Task: estimate the HSE06 result for Zn4HgCd3Te8 (R3m, #160).
Answer: computed direct band gap 1.203 eV

Task: estimate the PBEsol result for Al3NiCoIrZr3 (P-62m, #189).
Answer: computed electronic band gap 0.00 eV

Measurements on COS (R3m) find a highest zone-centre phonon of 2004 cm⁻¹ (film, 65 K, infrared transmission at normal incidence).
Q: What does optB88-vdW give for COS (R3m, #160) (at 4.5 GPa) (remark: without LO-TO splitting)?
A: The ω_max(Γ) is 1949 cm^-1.

Q: What does WC give for ZnHgSTe (R3m, #160)?
A: The formation enthalpy is -0.35 eV atom⁻¹.